DFT results

Ti2Fe2RhSn (space group P-3m1) was studied in DFT (r2SCAN), where its formation energy equals -0.4 eV atom⁻¹.

La6O10 (space group C2/m) was studied in DFT (r2SCAN), where its formation energy equals -3.4 eV atom⁻¹.

LaYSiS5 (space group P21/c) was studied in r²SCAN+rVV10, where its formation energy equals -1.8 eV atom⁻¹.

WYN3 (space group Cc) was studied in DFT (r2SCAN), where its formation energy equals -1.1 eV atom⁻¹.

Within DFT (r2SCAN), TiSi (space group P2_13) is found to have a formation energy of -0.5 eV atom⁻¹. Experiment gives TiSi (Pnma) a formation enthalpy of -143 kJ/mol (mass spectrometry).

Pb3P2O8 (space group C2/c) was studied in r²SCANh, where its formation energy equals -2.1 eV atom⁻¹. In experiments on Pb3P2O8 (C2/c), the formation enthalpy is -2.069 eV/atom (single crystal, 298 K).

Within r²SCAN+rVV10, TiCu4As2P2 (space group R-3m) is found to have a formation energy of -0.2 eV atom⁻¹.

Within r²SCAN+rVV10, Zn2S3 (space group P2_1) is found to have a formation energy of -0.8 eV atom⁻¹.